Computed values

At the HSE06 level, ordered Si0.5Sn0.5 [P-6m2] (under an applied pressure of 1 GPa) shows a calculated minimum vertical band gap of 0.728 eV.

According to r2SCAN, NaLiTlSb [R3m] has a density of electronic states g(E) within roughly 0.2 eV on either side of the Fermi level of 0.080 states/eV per atom.

According to PBEsol, L12 AgPt3 [Pm-3m] (under biaxial strain of +2.4% in the (001) plane, other dimensions fixed) has a density of electronic states g(E) within roughly 0.2 eV on either side of the Fermi level of 0.975 states/eV per atom, a ⟨v_F⟩ of 4.054 10⁵ m/s, a ΔE vs. the undeformed cell of 25.71 meV/atom and an average in-plane stress (σ_xx + σ_yy)/2 (tensile > 0) of 10.47 GPa.

According to PBEsol, Al (-1.2% [111] uniaxial strain) has a density of electronic states g(E) within roughly 0.2 eV on either side of the Fermi level of 0.381 states/eV per atom, a ⟨v_F⟩ of 14.94 10⁵ m/s, a polarization-averaged intraband plasma energy of 12.45 eV, an in-plane Drude plasma frequency of 12.56 eV, a Drude ħω_p (c-axis component) of 12.24 eV and an orientationally averaged ρλ figure of merit of 4.961 10⁻¹⁶ Ω m². Experiment gives unstrained Al (Fm-3m) a plasma energy of 14.76 eV (Drude parameter), a plasma energy of 14.8 eV and a product of resistivity and mean free path of 7.6 10⁻¹⁶ Ω m² (single crystal, by Fuchs' model, residual resistivity against thickness).

At the HSE06 level, CoNi3 [R-3m] ((0001) in-plane biaxial strain of +2.4%) shows a net spin moment of 1.18 μB/atom. As measured, unstrained CoNi3 (alloy, Fm-3m) has a saturation moment per atom of 0.9625 μB (magnetic induction).

According to r²SCAN+SOC, CaCuGe [P-6m2] has an E_f of -0.50 eV atom⁻¹.

According to PBEsol, InSb3Ti2 [P-4m2] has a bulk modulus B_0 of 94 GPa.

At the HLE17 level, Cs2F5Mo [P4/mmm] ((001) in-plane biaxial strain of -0.75%) (remark: not the ground state) shows a largest on-site spin moment of 2.662 Bohr magnetons.

According to r2SCAN, KCaCoH6 [F-43m] has a static relative permittivity of 9.5.

At the SevenNet-l3i5 (machine-learned potential) level, ordered In0.25Al0.75P [Pmm2] shows an average volume per atom of 22.1 A^3/atom.

At the rVV10 level, Br5CdISn2 [Cm] shows a mean interatomic distance between iodine and its 3 nearest neighbouring atoms of 3.062 Å and a mean interatomic distance between bromine and its 3 nearest neighbouring atoms of 2.995 Å.

At the PBEsol level, GaAs [P42/mnm] (+1.2% biaxial strain in the (001) plane) shows a ΔE vs. the undeformed cell of 2.617 meV/atom and an average in-plane stress (σ_xx + σ_yy)/2 (tensile > 0) of 1.437 GPa.

At the r²SCAN+rVV10 level, CdI2-type GeI2 [P-3m1] shows an average volume per atom of 35.5 A^3/atom. In experiments on GeI2 (P-6m2), the volume is 32.94 Å³/atom (diffraction).

At the HSE06+D3(BJ) level, 2H-NbS2 [P63/mmc] (+3% [11-20] uniaxial strain) shows a calculated band gap of 0.00 eV. Experimentally, unstrained NbS2 (2H, P63/mmc) has a band gap of 0 eV (a metal, no gap).

According to LDA, Ge6Se5Te [C2/m] (remark: doubtful: it includes the strain energy of another functional's geometry) has an E_f of -0.19 eV atom⁻¹.

According to r2SCAN, ZrCoNiSi2 [I-4m2] (-2% uniaxial strain along [001]) has a unit-cell edge length a of 3.787 Å, a lattice parameter c of 9.398 Å, a theoretical density of 6.531 g cm⁻³, an average nearest-neighbor distance of 2.373 Å, a d_min(Ni–first shell) of 2.237 Å and a distance from Ni to its farthest first-shell neighbor of 2.237 Å.

According to r2SCAN, BePbPAs [I212121] has a theoretical density of 6.051 g cm⁻³, an average nearest-neighbor distance of 2.326 Å, a unit-cell edge length a of 5.596 Å, a b of 5.596 Å, a lattice parameter c of 11.29 Å and an average Pb-site bond length (4 nearest neighbors) of 2.665 Å.

According to r²SCAN+rVV10, hcp Fe has a density of electronic states g(E) within roughly 0.2 eV on either side of the Fermi level of 1.158 states/eV per atom and a ⟨v_F⟩ of 3.833 10⁵ m/s.

According to SevenNet-l3i5 (machine-learned potential), NbZn2Al [P4/mmm] has a bulk modulus B_0 of 127 GPa.

According to MACE-MPA-0 (machine-learned potential), CoRh2Zn [Cmmm] (cell parameters taken from IrRh2Zn) (remark: without LO-TO splitting) has a highest Γ-point phonon frequency of 208 cm⁻¹.

At the AM05 level, MnSnZn [P4/nmm] (remark: not the ground state) shows a net spin moment of 0.74 μB/atom.

At the r²SCAN+SOC level, Pd3Au2Sn [P2/m] shows a density of electronic states g(E) within roughly 0.4 eV on either side of the Fermi level of 0.311 states/eV per atom.

At the PBEsol level, ordered Ga2CS0.5Se0.5 [I-4] shows a long-wavelength refractive index n_∞ averaged over polarisation directions of 2.923.

According to PBEsol, BaNiO6RhSr [F-43m] (remark: doubtful) has a net spin moment of 0.43 μB/atom.